DFT results

crystal	symmetry	system	method	remark	result	experiment
ZrW₂S₆	P-3m1, trigonal	-	rev-vdW-DF2	-	crystallographic density D_x 6.314 g/cm3; mean NN distance 2.473 angstrom; a-axis lattice constant 3.376 angstrom; cell length c 17.36 angstrom; average distance from the W site to its 6 nearest neighbors 2.450 angstrom	-
Al₂PSb	R3m, rhombohedral	-	PBEsol	-	crystallographic density D_x 3.484 g/cm3; mean NN distance 2.450 angstrom; a-axis lattice constant 4.106 angstrom; cell length c 20.25 angstrom; average distance from the Al site to its 4 nearest neighbors 2.524 angstrom	-
Ta₃WVC₅	R3m, rhombohedral	-	PBE	-	crystallographic density D_x 13.04 g/cm3; mean NN distance 2.191 angstrom; a-axis lattice constant 3.120 angstrom; cell length c 37.95 angstrom; average distance from the W site to its 6 nearest neighbors 2.189 angstrom	-
TeO2	P43212	-	PBEsol	-	crystallographic density D_x 6.126 g/cm3; mean NN distance 1.918 angstrom; a-axis lattice constant 4.821 angstrom; cell length c 7.447 angstrom; minimum nearest-neighbour distance for Te 1.918 angstrom	density = 6.018 g/cm³ (tetragonal, 298 K, X-ray density), a = 4.8 Å (tetragonal)
CuSn₈Sb	C222, orthorhombic	-	PBEsol	-	crystallographic density D_x 7.284 g/cm3; mean NN distance 2.794 angstrom; a-axis lattice constant 6.483 angstrom; length of lattice vector b 11.67 angstrom; cell length c 6.842 angstrom; average distance from the Cu site to its 8 nearest neighbors 2.764 angstrom	-
Ti₂HfVSi₈	C222, orthorhombic	-	r²SCAN	-	crystallographic density D_x 5.395 g/cm3; mean NN distance 2.512 angstrom; a-axis lattice constant 8.259 angstrom; length of lattice vector b 8.552 angstrom; cell length c 4.792 angstrom; average distance from the Hf site to its 10 nearest neighbors 2.737 angstrom	-
Si₂N₂O	Cmc2₁, orthorhombic	-	PBEsol	-	crystallographic density D_x 2.772 g/cm3; mean NN distance 1.671 angstrom; a-axis lattice constant 8.931 angstrom; length of lattice vector b 5.521 angstrom; cell length c 4.868 angstrom; average distance from the Si site to its 4 nearest neighbors 1.706 angstrom	density = 2.81 g/cm³ (orthorhombic, theoretical density), a = 8.843, b = 5.473, c = 4.835 Å (on the paper's own axes)
CoNiCuAl3	Cmcm	-	r²SCAN	-	crystallographic density D_x 5.960 g/cm3; mean NN distance 2.434 angstrom; a-axis lattice constant 4.134 angstrom; length of lattice vector b 8.449 angstrom; cell length c 8.363 angstrom; average distance from the Co site to its 14 nearest neighbors 2.673 angstrom	-
GeHfO4	P-6m2	-	PBEsol	-	crystallographic density D_x 3.395 g/cm3; average distance from the Hf site to its 4 nearest neighbors 1.936 angstrom	-
Fe₉Pt₂Ni	P4/mmm, tetragonal	-	PBE	-	crystallographic density D_x 10.44 g/cm3; mean NN distance 2.528 angstrom	-
V₂HfCN₂	P3m1, trigonal	-	PBE	-	crystallographic density D_x 8.934 g/cm3; mean NN distance 2.121 angstrom; a-axis lattice constant 3.055 angstrom; cell length c 14.73 angstrom; average distance from the V site to its 6 nearest neighbors 2.114 angstrom	-
Sr₂HfSnO₆	Fm-3m, cubic	-	r²SCAN	-	crystallographic density D_x 6.924 g/cm3; mean NN distance 2.210 angstrom; a-axis lattice constant 8.170 angstrom	-
Al₃BiAsSb	P3m1, trigonal	-	r²SCAN	-	crystallographic density D_x 4.806 g/cm3; mean NN distance 2.586 angstrom; a-axis lattice constant 4.292 angstrom; cell length c 10.54 angstrom; average distance from the Bi site to its 4 nearest neighbors 2.693 angstrom	-
cubic perovskite KMnF3	Pm-3m	-2% biaxial strain in the (001) plane	PBEsol	-	crystallographic density D_x 3.517 g/cm3; mean NN distance 2.234 angstrom; shortest bond length from K to its first coordination sphere 2.898 angstrom; d_max from K to its first coordination shell 2.950 angstrom; (001) out-of-plane strain 1.497 %	unstrained KMnF3 (perovskite, Pm-3m): density = 3.409 g/cm³ (single crystal, 298 K, X-ray density)
MgZn₂O₃	Cm, monoclinic	Cm-ordered, unlike-pair fraction 44%	PBE	-	crystallographic density D_x 4.564 g/cm3; mean NN distance 1.992 angstrom; a-axis lattice constant 10.81 angstrom; length of lattice vector b 3.275 angstrom; cell length c 9.216 angstrom; β angle of the conventional unit cell 115.1 degrees	-
Al2GaNAs2	P3m1	-	PBEsol	-	crystallographic density D_x 4.242 g/cm3; mean NN distance 2.185 angstrom; a-axis lattice constant 3.748 angstrom; cell length c 9.251 angstrom; average distance from the As site to its 4 nearest neighbors 2.395 angstrom	-
SnSiO₄	Pnc2, orthorhombic	-	PBEsol	-	crystallographic density D_x 5.951 g/cm3; mean NN distance 1.793 angstrom; a-axis lattice constant 4.872 angstrom; length of lattice vector b 4.470 angstrom; cell length c 5.402 angstrom; average distance from the Si site to its 6 nearest neighbors 1.844 angstrom	-
ilmenite-type ZnGeO₃	-	-	r²SCAN	-	crystallographic density D_x 6.233 g/cm3; mean NN distance 1.899 angstrom; a-axis lattice constant 4.976 angstrom; cell length c 13.86 angstrom; minimum nearest-neighbour distance for Zn 1.997 angstrom	a = 4.957, c = 13.86 Å (ilmenite type, high-pressure phase)
CaGaScN₂	R3m, rhombohedral	-	PBEsol	-	crystallographic density D_x 4.373 g/cm3; mean NN distance 2.168 angstrom; a-axis lattice constant 3.255 angstrom; cell length c 22.69 angstrom; average distance from the Ga site to its 3 nearest neighbors 2.118 angstrom	-
YInGa₂O₆	R3, rhombohedral	-	PBEsol	-	crystallographic density D_x 6.497 g/cm3; mean NN distance 1.990 angstrom; a-axis lattice constant 5.330 angstrom; cell length c 13.69 angstrom; average distance from the Y site to its 6 nearest neighbors 2.283 angstrom	-
AlB7P8	Pmm2	-	r2SCAN+D3(BJ)	-	crystallographic density D_x 2.154 g/cm3; mean NN distance 1.868 angstrom; a-axis lattice constant 3.252 angstrom; length of lattice vector b 7.228 angstrom; cell length c 11.49 angstrom; mean first-shell distance ⟨R⟩ for the P site 1.865 angstrom	-
HfSi	P6₃/mmc, hexagonal	-	PBE	-	crystallographic density D_x 7.161 g/cm3; mean NN distance 2.623 angstrom; a-axis lattice constant 4.592 angstrom; cell length c 5.247 angstrom; minimum nearest-neighbour distance for Hf 2.623 angstrom	HfSi (Pnma): density = 10.28 g/cm³ (X-ray)
CuCr2O4	Imma	-	PBE	-	crystallographic density D_x 5.315 g/cm3; mean NN distance 1.984 angstrom; a-axis lattice constant 5.977 angstrom; length of lattice vector b 5.977 angstrom; cell length c 8.100 angstrom; average distance from the Cu site to its 4 nearest neighbors 1.995 angstrom	CuCr2O4 (phase not stated): density = 5.4 g/cm³ (tetragonal)
Ge2N2O	Cmc21	-	PBEsol	-	crystallographic density D_x 4.538 g/cm3; mean NN distance 1.790 angstrom; a-axis lattice constant 9.344 angstrom; length of lattice vector b 5.784 angstrom; cell length c 5.126 angstrom; average distance from the Ge site to its 4 nearest neighbors 1.816 angstrom	a = 9.312, b = 5.755, c = 5.105 Å (time-of-flight neutron diffraction, on the paper's own axes)
InCl	I4/mmm, tetragonal	-	rev-vdW-DF2	-	crystallographic density D_x 3.715 g/cm3; mean NN distance 2.888 angstrom; a-axis lattice constant 4.370 angstrom; cell length c 14.07 angstrom; average distance from the In site to its 2 nearest neighbors 3.009 angstrom	InCl (P213): density = 4180 kg/m³ (298 K)
Ga₂NP	P3m1, trigonal	-	r²SCAN	-	crystallographic density D_x 4.907 g/cm3; mean NN distance 2.067 angstrom; a-axis lattice constant 3.514 angstrom; cell length c 5.837 angstrom; mean first-shell distance ⟨R⟩ for the Ga site 2.123 angstrom	-
Sr₂CrVO₆	P4/mmm, tetragonal	-	PBEsol	not the ground state	crystallographic density D_x 5.651 g/cm3; mean NN distance 2.046 angstrom; a-axis lattice constant 3.808 angstrom; cell length c 7.583 angstrom; average distance from the Cr site to its 6 nearest neighbors 1.907 angstrom	-
In₂GaScP₄	P3m1, trigonal	-	PBEsol	-	crystallographic density D_x 4.030 g/cm3; mean NN distance 2.474 angstrom; a-axis lattice constant 4.066 angstrom; cell length c 13.47 angstrom; average distance from the P site to its 4 nearest neighbors 2.503 angstrom	-
trigonal Se	P3221	-	PBEsol	-	crystallographic density D_x 5.455 g/cm3; mean NN distance 2.443 angstrom; a-axis lattice constant 4.029 angstrom; cell length c 5.131 angstrom; average distance from the Se site to its 2 nearest neighbors 2.443 angstrom	density = 4.8 g/cm³ (hexagonal, 300 K), a = 4.366, c = 4.959 Å (hexagonal (hP3))
Fe2Co4CdSi	R-3m	-	PBEsol	-	crystallographic density D_x 8.729 g/cm3; mean NN distance 2.358 angstrom; a-axis lattice constant 4.011 angstrom; cell length c 19.98 angstrom; average distance from the Cd site to its 14 nearest neighbors 2.688 angstrom	-
ReC₂	P6₃/mmc, hexagonal	-	r²SCAN	-	crystallographic density D_x 11.94 g/cm3; a-axis lattice constant 3.174 angstrom; cell length c 6.703 angstrom; average distance from the C site to its 3 nearest neighbors 2.117 angstrom	-
TiNb7	P2/m	-	r²SCAN	-	crystallographic density D_x 8.123 g/cm3; mean NN distance 2.803 angstrom; a-axis lattice constant 2.803 angstrom; length of lattice vector b 9.387 angstrom; cell length c 5.509 angstrom; β angle of the conventional unit cell 100.0 degrees	-